DFT results

Compound & Space group & System & Theory & Remark & Result & measured \\
\hline
hcp elemental tin & P6$_{3}$/mmc, No. 194 & - & DFT-PBE & - & density of states within about 0.2 eV of the Fermi level 0.536 states/eV per atom; mean Fermi velocity 12.01 10⁵ m/s; energy relative to the diamond structure 74.53 meV/atom & - \\
NbTa$_{2}$VC$_{4}$ & P4/mmm, No. 123 & - & SCAN & - & density of states within about 0.2 eV of the Fermi level 0.439 states/eV per atom & - \\
φ-AgIn$_{2}$ & - & - & DFT-PBEsol & - & density of states within about 0.2 eV of the Fermi level 0.398 states/eV per atom; Drude plasma energy (mean over directions) 8.150 eV; Drude plasma energy (in the basal plane) 8.258 eV; Drude plasma energy (along c) 7.930 eV; resistivity times mean free path, ρλ (mean over directions) 9.325 10⁻¹⁶ Ω m²; resistivity times mean free path, ρλ (in the basal plane) 9.205 10⁻¹⁶ Ω m² & - \\
TaVC2 & P-6m2 & - & DFT-r2SCAN & - & density of states within about 0.2 eV of the Fermi level 0.546 states/eV per atom; mean Fermi velocity 4.601 10⁵ m/s; Drude plasma energy (mean over directions) 5.449 eV; Drude plasma energy (in the basal plane) 4.639 eV; Drude plasma energy (along c) 6.785 eV; resistivity times mean free path, ρλ (mean over directions) 8.585 10⁻¹⁶ Ω m² & - \\
Ti2Ga & P63/mmc & - & DFT (LDA) & - & density of states within about 0.2 eV of the Fermi level 1.186 states/eV per atom & - \\
TaPt2Ga & Fm-3m & - & DFT-PBEsol & - & density of states within about 0.2 eV of the Fermi level 0.634 states/eV per atom; mean Fermi velocity 5.191 10⁵ m/s & - \\
Hf2Ge & I4/mcm & +1.5% biaxial strain in the (001) plane, other dimensions held & PW91 & - & density of states within about 0.2 eV of the Fermi level 0.402 states/eV per atom & - \\
rock-salt tin monoarsenide & Fm$\bar{3}$m, No. 225 & - & PW91 & - & density of states within about 0.2 eV of the Fermi level 0.339 states/eV per atom; mean Fermi velocity 14.23 10⁵ m/s; Drude plasma energy (mean over directions) 8.477 eV; resistivity times mean free path, ρλ (mean over directions) 9.848 10⁻¹⁶ Ω m² & - \\
Hf2Si & I4/mcm & - & rSCAN & - & density of states within about 0.2 eV of the Fermi level 0.352 states/eV per atom & - \\
Ag3Rh & P-6m2 & on the lattice of Ru3Rh & DFT (LDA) & - & density of states within about 0.2 eV of the Fermi level 0.698 states/eV per atom; mean Fermi velocity 4.534 10⁵ m/s & - \\
MAX-phase Ti$_{2}$CGe & - & - & DFT-r2SCAN & - & density of states within about 0.2 eV of the Fermi level 0.395 states/eV per atom & - \\
ZrCu$_{2}$Zn & Fm$\bar{3}$m, No. 225 & - & DFT (LDA) & - & density of states within about 0.2 eV of the Fermi level 0.322 states/eV per atom; mean Fermi velocity 5.656 10⁵ m/s & - \\
RuCuTi$_{2}$ & P4/mmm, No. 123 & on the lattice of RuCuAl2 & revPBE & - & density of states within about 0.2 eV of the Fermi level 0.868 states/eV per atom; mean Fermi velocity 2.835 10⁵ m/s & - \\
TiAl3 & P4/mmm & - & DFT-PBE & - & density of states within about 0.2 eV of the Fermi level 0.762 states/eV per atom; mean Fermi velocity 3.825 10⁵ m/s & - \\
rock-salt TiC & Fm-3m & - & DFT-r2SCAN & - & density of states within about 0.2 eV of the Fermi level 0.130 states/eV per atom; shear modulus (Hill average) 194.1 GPa; Young's modulus (Hill average) 467.5 GPa; elastic constant C11 532.7 GPa; elastic constant C12 129.1 GPa; elastic constant C44 189.1 GPa & shear modulus = 188 GPa (isotropic average), Young's modulus = 460 GPa (293 K), C11 = 500 GPa (cubic, single crystal, 298 K), C12 = 113 GPa, C44 = 178 GPa (single crystal, 298 K) \\
TaMoN$_{2}$ & P$\bar{6}$m2, No. 187 & on the lattice of VMoN2 & DFT-PBEsol & - & density of states within about 0.2 eV of the Fermi level 0.333 states/eV per atom & - \\
L12 TiPd$_{3}$ & Pm$\bar{3}$m, No. 221 & -0.8% uniaxial strain along [001] & DFT-PBEsol & doubtful & density of states within about 0.2 eV of the Fermi level 0.321 states/eV per atom & - \\
Ti$_{2}$GaC MAX phase & - & - & DFT-PBE & - & density of states within about 0.2 eV of the Fermi level 0.345 states/eV per atom & - \\
AlCu & Pmmn, No. 59 & on the lattice of PtCu & DFT-PBE & - & density of states within about 0.2 eV of the Fermi level 0.258 states/eV per atom; mean Fermi velocity 9.007 10⁵ m/s & - \\
L11 PtCu & R-3m & +4.5% uniaxial strain along [0001], other dimensions held & DFT-PBEsol & doubtful & density of states within about 0.2 eV of the Fermi level 0.422 states/eV per atom; energy relative to the unstrained cell 27.02 meV/atom & - \\
ZnLa & Pm-3m & - & DFT (LDA) & - & density of states within about 0.2 eV of the Fermi level 0.961 states/eV per atom; mean Fermi velocity 4.543 10⁵ m/s; Drude plasma energy (mean over directions) 5.340 eV; resistivity times mean free path, ρλ (mean over directions) 10.14 10⁻¹⁶ Ω m² & - \\
Ag$_{2}$InGe & P4/mmm, No. 123 & - & DFT-PBEsol & - & density of states within about 0.2 eV of the Fermi level 0.346 states/eV per atom; mean Fermi velocity 10.23 10⁵ m/s; Drude plasma energy (mean over directions) 7.904 eV; Drude plasma energy (in the basal plane) 8.164 eV; Drude plasma energy (along c) 7.356 eV; resistivity times mean free path, ρλ (mean over directions) 9.315 10⁻¹⁶ Ω m² & - \\
MoV$_{2}$ & Fd$\bar{3}$m, No. 227 & - & DFT-r2SCAN & - & density of states within about 0.2 eV of the Fermi level 0.558 states/eV per atom; shear modulus (Hill average) 80.96 GPa; Young's modulus (Hill average) 216.9 GPa; elastic constant C11 339.9 GPa; elastic constant C12 168.5 GPa; elastic constant C44 77.94 GPa & - \\
TiTaGe$_{2}$ & P4/mmm, No. 123 & - & DFT-r2SCAN & - & density of states within about 0.2 eV of the Fermi level 0.711 states/eV per atom; Drude plasma energy (mean over directions) 6.350 eV; Drude plasma energy (in the basal plane) 6.768 eV; Drude plasma energy (along c) 5.418 eV; resistivity times mean free path, ρλ (mean over directions) 7.806 10⁻¹⁶ Ω m²; resistivity times mean free path, ρλ (in the basal plane) 7.135 10⁻¹⁶ Ω m² & - \\
LuTl$_{3}$ & Pm$\bar{3}$m, No. 221 & - & DFT (LDA) & doubtful & density of states within about 0.2 eV of the Fermi level 0.405 states/eV per atom; mean Fermi velocity 7.985 10⁵ m/s & - \\
VZrC$_{2}$ & P$\bar{6}$m2, No. 187 & on the lattice of VTaC2 & DFT-r2SCAN & - & density of states within about 0.2 eV of the Fermi level 0.300 states/eV per atom; mean Fermi velocity 4.643 10⁵ m/s & - \\
D022 vanadium trialuminide & - & - & DFT (LDA) & doubtful & density of states within about 0.2 eV of the Fermi level 0.196 states/eV per atom & - \\
TiMo$_{2}$ & P$\bar{3}$m1, No. 164 & - & DFT-PBE & - & density of states within about 0.2 eV of the Fermi level 1.065 states/eV per atom; mean Fermi velocity 3.880 10⁵ m/s & - \\
beta-LiAl & Fd-3m & at 20 GPa & RPBE & doubtful & density of states within about 0.2 eV of the Fermi level 0.149 states/eV per atom & - \\
RuCu$_{2}$Al & Fm$\bar{3}$m, No. 225 & - & DFT-PBEsol & - & density of states within about 0.2 eV of the Fermi level 0.613 states/eV per atom; mean Fermi velocity 3.811 10⁵ m/s; elastic constant C11 181.3 GPa; elastic constant C12 194.9 GPa; elastic constant C44 109.9 GPa; Drude plasma energy (mean over directions) 4.808 eV & - \\
fcc aluminium & - & - & DFT-PBEsol & - & density of states within about 0.2 eV of the Fermi level 0.383 states/eV per atom; mean Fermi velocity 14.96 10⁵ m/s; shear modulus (Hill average) 34.89 GPa; Young's modulus (Hill average) 91.76 GPa; elastic constant C11 121.9 GPa; elastic constant C12 63.07 GPa & shear modulus = 25 GPa (fcc, 298 K), Young's modulus = 70 GPa (thin rod), C11 = 108.2 GPa (single crystal, 293 K, isothermal), C12 = 61.3 GPa (cubic, single crystal, 298 K) \\
ordered Ta$_{0.5}$Nb$_{0.5}$W & Pmmm, No. 47 & - & TPSS & - & density of states within about 0.2 eV of the Fermi level 0.660 states/eV per atom; mean Fermi velocity 6.926 10⁵ m/s & - \\